orthorhombic Pd$_2$Au$_3$In$_8$(100) surface in Cmmm, 9.2 Å thick film by DFT (r2SCAN) → WF 4.1 eV
monoclinic Sc$_3$Rh$_7$P$_4$ in C2/m, neutral Sc vacancy (14-fold site), 28-atom cell, chemical potentials of the pure elements by PET-MAD-S 1.6 (machine-learned potential) → formation enthalpy 3.9 eV
MoP, film with its surfaces parallel to the (110) planes, thickness ≈ 8 Å by DFT (PBEsol) → lattice parameter a 4.515 Å, cell parameter along the b axis 11.12 Å, mean nearest-neighbour (NN) spacing 2.363 Å, z$_{max}$ − z$_{min}$ of the atomic positions 6.838 Å
tetragonal PuOs$_2$Si$_2$(100) surface in I4/mmm, 6.1 Å thick film by DFT (PBEsol) → magnetic moment 1.1 μ_B/atom
orthorhombic CaCoOS in Cmc2$_1$, neutral interstitial H, supercell size: 32 atoms by r2SCAN+rVV10 → cell spin magnetic moment 1 μB, maximum atom-resolved spin moment 2.267 μB
rhombohedral Y$_3$Rh$_2$ in R-3, neutral interstitial H, supercell size: 30 atoms by hybrid DFT (HSE06) → DOS within ~0.4 eV of E$_F$ 0.506 states/eV per atom
tetragonal BaCuPS$_4$(100) surface in I-4, 13.5 Å thick film by AM05 → ionization energy 4.8 eV
trigonal Nb$_4$WC$_2$N$_3$ in P3m1, Si at the C position (site 2 of 2), doped with 25% silicon by rev-vdW-DF2 → DOS within ~0.4 eV of E$_F$ 0.347 states/eV per atom
trigonal Sc$_3$ZrGe$_2$C$_2$ in P3m1, Ti at the Sc position (site 1 of 3), 1 of 12 replaced by SOGGA11 → DOS within ~0.4 eV of E$_F$ 0.276 states/eV per atom
VAgAl2 in P4/mmm, neutral Al-on-Ag antisite, 32-atom cell by AM05 → DOS within ~0.4 eV of E$_F$ 0.578 states/eV per atom
orthorhombic TiCoAs(010) surface in Pnma, 7.3 Å thick film by MS-B86bl (remark: doubtful: it includes the strain energy of another functional's geometry) → surface formation energy 2.2 J/m2
hexagonal NaLiCO$_3$ in P6$_3$/mmc by DFT (PBEsol) → atomic volume 12 Å3/atom; vs observed: NaLiCO3 (P1): volume = 10.78 Å³/atom (295 K, diffraction)
Ag2In3Bi in Fmm2, neutral Bi vacancy, 36-atom cell by hybrid DFT (HSE06) → DOS within ~0.4 eV of E$_F$ 0.355 states/eV per atom
tetragonal MgGa$_2$Al$_2$(100) surface in I4/mmm, 10.3 Å thick film by hybrid DFT (HSE06) → calculated VBM–CBM gap 0.0 eV
monoclinic Sn$_5$Se$_6$ in C2/m, In at the Sn position (site 3 of 3), doped with 5% indium by mBEEF → DOS within ~0.4 eV of E$_F$ 0.372 states/eV per atom
tetragonal TaNbPd$_{12}$Zn$_2$ in I4/mmm by DFT (r2SCAN) → volumetric mass density 11.71 g/cm3, mean nearest-neighbour (NN) spacing 2.748 Å, lattice parameter a 5.542 Å, unit cell dimension c 15.52 Å, average bond length from Ta to its 12 closest atoms 2.750 Å, average bond length from Nb to its 12 closest atoms 2.754 Å
monoclinic Ti$_4$W in P2$_1$/m by TM (remark: doubtful: it includes the strain energy of another functional's geometry) → formation energy per atom 0.1 eV atom⁻¹
NpS in Fm-3m, (001) surface, 10.8 Å film by PBEsol+D4 → magnetic moment 2.0 μ_B/atom
Sc2RuSn in P4/mmm by r2SCAN+SOC (remark: doubtful) → DOS within ~0.2 eV of E$_F$ 0.298 states/eV per atom
tetragonal Ti$_3$Si$_2$ in P4/mbm by SOGGA → atomic volume 15 Å3/atom
FePd2Cu, (100) film, about 8 Å thick ({110} on the underlying tetragonal axes), with Ag for the outermost Cu by DFT (PBEsol) → magnetic moment 1.0 μ_B/atom
tetragonal MgB$_2$S$_4$ in I4/m by DFT (PBEsol) (remark: without LO-TO splitting) → highest Γ-point phonon frequency 792 cm^-1
tetragonal Nb$_2$VAu$_2$ in I4/mmm, Mn at the vanadium position, 1 of 5 replaced by PET-OMat-S (machine-learned potential) → energy of substitution 0.3 eV
NaCl-type SrS(001) surface, 12.0 Å thick film by DFT-LDA → ionization energy 4.8 eV
trigonal Ti$_8$Al$_2$C$_3$N$_3$ in P-3m1 by DFT (r2SCAN) → formation energy per atom -1.3 eV atom⁻¹
monoclinic La$_3$Cu$_2$Al$_3$ in P2$_1$/m, Zn at the Al position (9-fold site), 1 of 12 replaced by DFT-LDA → DOS within ~0.4 eV of E$_F$ 0.783 states/eV per atom
tetragonal Ag$_{10}$Zn$_2$AsP in I4/mmm by DFT-LDA → calculated VBM–CBM gap 0.0 eV
BaMgY2O5 in Immm, (100) surface, 5.6 Å film by mBEEF → CBM depth below vacuum 1.8 eV
orthorhombic InSnGaTe$_3$ in Fmm2 by DFT (r2SCAN) → unit cell dimension c 18.59 Å, volumetric mass density 6.450 g/cm3, mean nearest-neighbour (NN) spacing 3.038 Å, average bond length from Sn to its 5 closest atoms 3.074 Å
CdPbHg2Zn2S6 in P1 by DFT-LDA (remark: doubtful: it includes the strain energy of another functional's geometry) → CdHgZnS$_3$–PbHgZnS$_3$ mixing energy (C2 endmembers as reference) 7.059 meV atom⁻¹
monoclinic ordered Ba$_{0.5}$Sr$_{1.5}$Cu in C2/m by hybrid DFT (HSE06) → DOS within ~0.4 eV of E$_F$ 0.722 states/eV per atom
monoclinic MgPb$_3$S$_3$Se in Cm by DFT (PBEsol) → bulk modulus K 57 GPa